Calculated properties

| Crystal | Symmetry | System | observed | Theory | Remark | Result |
|---|---|---|---|---|---|---|
| orthorhombic C4 Ti1 V3 | Pmm2, #25 | - | - | optB86b-vdW | - | DOS near E<sub>F</sub> (about ±0.2 eV) 0.619 states/eV per atom |
| wurtzite BP | - | biaxial ε<sub>∥</sub> = +2.25%, (11-20) plane | BP (F-43m): smallest direct gap = 4.25 eV (film, photo- and electroreflectance) | WC | - | calculated E<sub>g</sub>^dir 2.437 eV |
| tetragonal As1 Ga2 In1 P2 | I-4m2, #119 | pressurized to 1 GPa | - | DFT-HSE06 | - | calculated E<sub>g</sub>^dir 1.683 eV |
| tetragonal Na2 P1 Se4 Tl1 | I-42m, #121 | pressurized to 4 GPa | - | DFT-HSE06 | without LO-TO splitting | highest-frequency Γ mode without LO–TO splitting 450 cm⁻¹ |
| Ta2BeNb3 | R-3m | - | - | DFT-r2SCAN | - | mean atomic volume 16.9 Å³/atom |
| AlBP2 | P-4m2 | +0.5% biaxial strain in the (001) plane | - | DFT-r2SCAN | - | lowest optical-branch frequency at the BZ center (negative for an imaginary mode) 204.1 cm⁻¹; isotropic average of the lattice thermal conductivity tensor at 300 K 88.82 W m-1 K-1; lattice thermal conductivity κ<sub>⊥</sub> (normal to c) at 300 K 94.56 W m-1 K-1; c-axis lattice thermal conductivity at 300 K 77.35 W m-1 K-1; directionally averaged lattice thermal conductivity at 300 K without isotope scattering 90.25 W m-1 K-1 |
| rhombohedral In2 Sn1 Te4 | R-3m, #166 | - | - | r2SCAN+rVV10 | - | formation enthalpy -0.35 eV/atom |
| Cs2Li4BrCl5 | I-42m | - | - | HISS+SOC | - | calculated E<sub>gap</sub> 7.23 eV |
| monoclinic Ag1 Al1 Cd1 S3 | Cm, #8 | - | - | SevenNet-0 (machine-learned potential) | - | G<sub>H</sub> 17.11 GPa; polycrystalline Young's modulus (Hill) 46.54 GPa; Voigt-Reuss-Hill Poisson ratio ν<sub>VRH</sub> 0.360; polycrystalline longitudinal sound velocity 4.372 km s⁻¹; v<sub>t</sub> (polycrystal) 2.046 km s⁻¹; Debye temperature derived from elastic moduli 240.2 K |
| monoclinic Nb2 O6 Sr1 | C2/m, #12 | - | - | PET-MAD-S 1.6 (machine-learned potential) | - | bulk modulus B<sub>0</sub> 93 GPa |
| Na2HgBr2I2 | P1 | - | - | TM | - | direction-averaged hole mass m<sub>h</sub> (harmonic mean) 1.383 m_e |
| tetragonal Hf1 O4 Sn1 | P-42<sub>1</sub>m, #113 | 2:2 superlattice | - | PET-OMat-S (machine-learned potential) | - | mean atomic volume 12.7 Å³/atom |
| NiCu8 | I4/mmm | - | - | GFN1-xTB (tight binding) | - | C<sub>44</sub> 24.30 GPa; Voigt-Reuss-Hill Poisson ratio ν<sub>VRH</sub> 0.383; polycrystalline longitudinal sound velocity 3.600 km s⁻¹; v<sub>t</sub> (polycrystal) 1.571 km s⁻¹; Debye temperature derived from elastic moduli 220.8 K |
| orthorhombic Ba2 Mg1 O3 | Immm, #71 | - | - | MACE-MPA-0+D3(BJ) (machine-learned potential) | without LO-TO splitting | highest-frequency Γ mode without LO–TO splitting 404 cm⁻¹ |
| monoclinic I4 Mg1 V1 | P2/m, #10 | - | - | r2SCAN+D3(BJ) | - | mean atomic volume 33.3 Å³/atom |
| Mg2Cu3Bi | R-3m | - | - | DFT-HSE06 | - | formation enthalpy -0.01 eV/atom |